{"compound": "TiHf2Ga", "space_group": "P4/mmm, No. 123", "method": "PBEsol", "density of states within about 0.2 eV of the Fermi level [states/eV per atom]": 0.802, "shear modulus (Hill average) [GPa]": 65.90, "Young's modulus (Hill average) [GPa]": 167.1, "elastic constant C11 [GPa]": 179.0, "elastic constant C12 [GPa]": 86.64, "elastic constant C13 [GPa]": 91.88}
{"compound": "Sr2LaFe2RuO9", "space_group": "P-3m1, No. 164", "method": "r2SCAN+rVV10", "density of states within about 0.4 eV of the Fermi level [states/eV per atom]": 0.229, "spin polarisation near the Fermi level [%]": -20.06, "largest spin moment on one atom [μB]": 3.612}
{"compound": "Cs2AgBiBr6", "space_group": "Fm-3m", "system": "+1.5% biaxial strain in the (001) plane", "measured": "unstrained Cs2AgBiBr6 (cubic double perovskite, Fm-3m): band gap = 1.87 eV (300 K, optical absorption)", "method": "M11", "calculated band gap [eV]": 6.73}
{"compound": "Ga4Sb3P", "space_group": "P-43m, No. 215", "method": "r²SCAN", "energy of formation [eV/atom]": -0.25}
{"compound": "V3Mo5", "space_group": "Im-3m", "method": "LDA", "bulk modulus [GPa]": 265}
{"compound": "Mg3ZnSeTe3", "space_group": "Cm, No. 8", "method": "r²SCAN", "mean distance from Mg to its 4 nearest neighbours [Å]": 2.735}
{"compound": "CSi3", "space_group": "R-3m, No. 166", "method": "r2SCAN+rVV10", "volume [Å³/atom]": 14.7}
{"compound": "Al2ScPd2", "space_group": "C2/m, No. 12", "system": "in the unit cell of Mg2ScPd2", "method": "HSE06", "density of states within about 0.2 eV of the Fermi level [states/eV per atom]": 0.238}
{"compound": "CdCN2", "space_group": "R-3m", "system": "+4.5% shear strain between [0001] and [11-20]", "method": "DD-r2SCANH", "calculated smallest direct gap [eV]": 4.361}
{"compound": "Co2AlGe", "space_group": "P4/mmm", "system": "on the lattice of Co2AlSi", "method": "HSE12s", "density of states within about 0.2 eV of the Fermi level [states/eV per atom]": 0.219, "spin polarisation near the Fermi level [%]": -15.69, "largest spin moment on one atom [μB]": 1.145}
{"compound": "ScMnCo4", "space_group": "F-43m, No. 216", "method": "OFR2", "volume [Å³/atom]": 12.5}
{"compound": "Mg2NbPd3", "space_group": "P4/mmm, No. 123", "system": "biaxial ε∥ = +1%, (100) plane", "method": "r²SCAN", "volume [Å³/atom]": 16.0}
{"compound": "Be2CdZn2S5", "space_group": "R3m", "system": "+2% biaxial strain in the (11-20) plane", "method": "PBEsol", "remark": "without LO-TO splitting", "top optical phonon [cm-1]": 604}
{"compound": "LaMnGa", "space_group": "P4/nmm", "method": "PBEsol", "remark": "not the ground state", "net moment [μB/atom]": 0.82}
{"compound": "Zn4HgO5", "space_group": "I4/m", "method": "r²SCAN", "calculated band gap [eV]": 0.00}
{"compound": "FrCs3Br4", "space_group": "Cmmm, No. 65", "system": "biaxial ε∥ = -0.75%, (010) plane", "method": "PET-MAD-S 1.6+D3(BJ) (machine-learned potential)", "volume [Å³/atom]": 47.9}
{"compound": "In2AsN", "space_group": "P4/mmm, No. 123", "system": "under 2 GPa", "method": "PBEsol", "volume [Å³/atom]": 17.6}
{"compound": "NiCu", "space_group": "Pmma", "system": "on the lattice of PtCu", "method": "r²SCAN", "density of states within about 0.2 eV of the Fermi level [states/eV per atom]": 0.959, "mean Fermi velocity [10⁵ m/s]": 2.901, "spin polarisation near the Fermi level [%]": -64.99, "largest spin moment on one atom [μB]": 0.660}
{"compound": "InGaS2", "space_group": "P21/m", "method": "LDA", "energy of formation [eV/atom]": -0.54}
{"compound": "MoAl", "space_group": "P4/nmm, No. 129", "method": "r²SCAN", "calculated band gap [eV]": 0.00}
{"compound": "MoTa2W3", "space_group": "Cmm2, No. 35", "method": "r2SCAN+SOC", "density of states within about 0.2 eV of the Fermi level [states/eV per atom]": 0.514}
{"compound": "KRb3Pt2H4", "space_group": "P-4m2, No. 115", "system": "-1.6% axial strain in the [100] direction", "method": "r²SCAN", "lowest optical phonon at the zone centre (negative if imaginary) [cm⁻¹]": 34.56, "mean electronic relative permittivity": 3.227, "long-wavelength refractive index (mean over directions)": 1.796}
{"compound": "Y2C3N6", "space_group": "C2/m, No. 12", "system": "biaxial ε∥ = -4.5%, (001) plane", "method": "r²SCAN", "volume [Å³/atom]": 11.8}
{"compound": "VPd3", "space_group": "Pm-3m, No. 221", "system": "biaxially strained by +2.4% in the (111) plane, cell otherwise fixed", "method": "r²SCAN", "remark": "not the ground state", "lowest optical phonon at the zone centre (negative if imaginary) [cm⁻¹]": 112.3}